Benchmark for CsSnI3 (Pnma)

Volume. Experiment gives 43.59 Å³/atom (300 K, diffraction). Calculations give 47.28 Å³/atom with r²SCAN, 45.54 Å³/atom with r2SCAN+rVV10, 52.45 Å³/atom with RPBE, 47.3 Å³/atom with GGA-PBE, 46.35 Å³/atom with HSE and 47.31 Å³/atom with PET-OMat-S (machine-learned potential).